Computed values

| Formula | Symmetry | Case | experiment | Theory | Remark | Result |
|---|---|---|---|---|---|---|
| PbNb2O6 | Pmma | - | - | HSE06 hybrid DFT | - | theoretical smallest direct gap 3.654 eV; median energy of the optical transitions 6.658 eV |
| In8P3Sb5 | Cm | Cm order with 29% unlike pairs | - | HSE06 hybrid DFT | - | theoretical smallest direct gap 0.343 eV |
| ZnInGaO4 | Imma | - | ZnInGaO4 (R-3m): band gap 3.5 eV (single crystal) | GW (G₀W₀@HSE06) | - | theoretical smallest direct gap 3.933 eV |
| Mg2 Se4 Sn1 Zn1 | No. 12 | - | - | HSE06 hybrid DFT | - | theoretical smallest direct gap 1.925 eV |
| CsPo | Pbam | +2% biaxial strain in the (001) plane | - | DD-r2SCANH | - | theoretical smallest direct gap 1.694 eV |
| Ca2 O8 Se1 W1 | No. 13 | +1.5% uniaxial strain along [100] | - | N12-SX | - | theoretical smallest direct gap 5.973 eV |
| Br6 Hf1 Hg3 Se2 | No. 14 | +2.25% shear strain between [100] and [010] | - | r2SCAN meta-GGA | - | theoretical smallest direct gap 2.483 eV |
| Nb1 O10 Ta3 | No. 8 | - | - | evGW@r2SCAN | - | theoretical smallest direct gap 3.820 eV |
| alpha-nitrogen (N) | - | at 0.5 GPa | N2 (Pa-3): optical gap 8.5 eV (film, 6 K, VUV absorption) | HSE06+D3 | doubtful: the pseudopotential, basis or grid may have caused an error | theoretical smallest direct gap 9.472 eV; hole mass (harmonic mean over directions) 8.204 m_e |
| Al5P4Sb | R3m | +0.75% uniaxial strain along [0001] | - | HSE06 hybrid DFT | - | theoretical smallest direct gap 1.469 eV; energy relative to the unstrained cell 0.536 meV/atom; uniaxial stress, positive in tension 1.108 GPa |
| C2 Cl3 N1 | No. 14 | at 1.5 GPa | - | HISS+SOC | - | theoretical smallest direct gap 6.548 eV; hole mass (harmonic mean over directions) 2.880 m_e |
| chlorotrifluorosilane | No. 36 | at 3 GPa | - | rVV10 | - | theoretical smallest direct gap 5.914 eV |
| Al1 B2 N2 P1 | No. 156 | at 6 GPa | - | GGA-PBEsol | doubtful: the gap is so narrow that the bands may be crossed or inverted | theoretical smallest direct gap 1.059 eV |
| Al1 In1 Na2 S4 | No. 82 | on the lattice of Na2InAlSe4 | - | r2SCAN meta-GGA | - | theoretical smallest direct gap 2.831 eV |
| TlH2N | P21/m | +1% biaxial strain in the (001) plane | - | r2SCAN+rVV10 | doubtful: a label or description may not fit the structure that was computed | theoretical smallest direct gap 1.355 eV |
| Au1 O2 Sc1 | No. 166 | on the lattice of AgScO2 | - | r2SCAN+D3(BJ) | - | theoretical smallest direct gap 2.240 eV |